Calculated properties

## bismuth trisulfide in R3̄m, #166
DFT-LDA results
calculated band gap: 0.41 eV
observed: Bi2S3 (orthorhombic, Pnma): band gap 1.3 eV

## indium monotelluride in C2/m, #12, (110) surface plane, 16.6 Å slab
GGA-PBEsol results
remark: doubtful: the gap is so narrow that the bands may be crossed or inverted
calculated band gap: 0.10 eV
observed: bulk InTe (I4/mcm): band gap 0.22 eV (polycrystal, optical absorption)

## ordered PbS₀.₅Se₀.₅ in R3̄m, #166, (112̄0) surface plane, 8.5 Å slab
HSE results
calculated band gap: 1.79 eV
observed: bulk PbS0.5Se0.5 (alloy, Fm-3m): band gap 0.33 eV (300 K)

## hafnium tungsten oxide (HfWO₄) in P2₁, #4, (100) surface plane, 9.8 Å slab
PW91 results
calculated band gap: 0.32 eV

## m-hafnium dioxide, (010) surface plane, 10.4 Å slab
HSE06@PBE results
calculated band gap: 3.32 eV
observed: bulk HfO2 (P21/c): band gap 5.9 eV

## CdCl2-type CoCl2 in R-3m, sheet, 1 layer
WC results
calculated band gap: 0.18 eV
observed: CoCl2 (R-3m): band gap 3.9 eV (film, 1 layer, scanning tunnelling spectroscopy at low temperature)

## SnGeSeTe in R3m, #160, (112̄0) surface plane, 8.4 Å slab
HSE06@PBE results
calculated band gap: 0.97 eV

## Hg₃B₂O₆ in R3̄c, #167
HSE06@PBE results
calculated band gap: 3.73 eV

## tetragonal tungstic oxide in P4/ncc, #130, (100) surface plane, 7.9 Å slab
r²SCAN results
calculated band gap: 2.00 eV
observed: WO3 (P21/c): band gap 2.8 eV (n-type)

## collapsed tetragonal Ca122 in I4/mmm, #139
GGA-PBEsol results
calculated band gap: 0.00 eV

## diantimony trioxide in Pccn, #56, (001) surface plane, 10.8 Å slab
HSE results
calculated band gap: 2.89 eV
observed: bulk Sb2O3 (Pccn): band gap 3.32 eV (powder, UV-Vis diffuse reflectance)

## ZrTiGe2 in R-3m, (11-20) surface, 5.7 Å film
revPBE results
calculated band gap: 0.00 eV

## ordered Sn₀.₅Si₀.₅C in I4̄2d, #122, (110) surface plane, 10.1 Å slab
HSE06@PBE results
calculated band gap: 1.22 eV

## B3 zinc(II) oxide
HSE results
calculated band gap: 2.30 eV
observed: band gap 3.27 eV (zinc blende)

## zinc-blende ZnS in F-43m, (110) surface, 9.5 Å film
HSE06+D3(BJ) results
calculated band gap: 3.66 eV
observed: bulk ZnS (β, F-43m): band gap 3.6 eV (0 K)

## wurtzite aluminium phosphide, (101̄0) surface plane, 16.8 Å slab
LAK results
calculated band gap: 2.47 eV
observed: bulk AlP (phase not stated): band gap 2.45 eV (approximate)